- InAlGaAs2P [Cm]: DFT (r2SCAN) V/N 24 Å³ per atom
- K₂MgGeSe₄ [No. 121], +2.4% biaxial strain in the (110) plane: DFT (r2SCAN) V/N 28 Å³ per atom
- Au₆LiAg [No. 65], +1.5% uniaxial strain along [010]: DFT (PBEsol) V/N 17 Å³ per atom
- CaLa₇Zn₂ [No. 38]: SevenNet-0 (machine-learned potential) V/N 33 Å³ per atom
- CdZn₄Se₄Te [No. 160]: r2SCANh+SOC V/N 25 Å³ per atom
- 27R-silicon carbide, +2% uniaxial strain along [0001]: GFN1-xTB (tight binding) V/N 11 Å³ per atom [experiment: unstrained SiC (27-layer polytype, R3m): volume 10.34 Å³/atom (diffraction)]
- YHfB4 [P6/mmm], 2 + 2 superlattice: rMS-RPBEl V/N 11 Å³ per atom
- RhNiAl2 [Cmmm]: hybrid DFT (HSE06) (remark: doubtful: it relaxed to a cell whose proportions differ from the given one's by over 8%) V/N 13 Å³ per atom
- Y₆BiO₁₂ [No. 148]: HSE12s V/N 14 Å³ per atom
- TaNi [No. 129], +1.5% biaxial strain in the (001) plane: HISS V/N 14 Å³ per atom
- LiCa₄B₃N₆ [No. 229]: SOGGA11-X V/N 13 Å³ per atom [experiment: volume 12.86 Å³/atom (diffraction)]
- Cd2MgSSe2 [P3m1]: DFT (r2SCAN) V/N 27 Å³ per atom
- YCu2As2 [P-3m1]: AM05 V/N 18 Å³ per atom
- AuInGa₂ [No. 123]: vdW-DF2 (remark: doubtful: it relaxed to a cell whose proportions differ from the given one's by over 8%) V/N 26 Å³ per atom
- TaW₂ [No. 65]: r2SCAN+D3(BJ) V/N 16 Å³ per atom
- Pb2HgSSe2 [P3m1]: DFT (LDA) V/N 32 Å³ per atom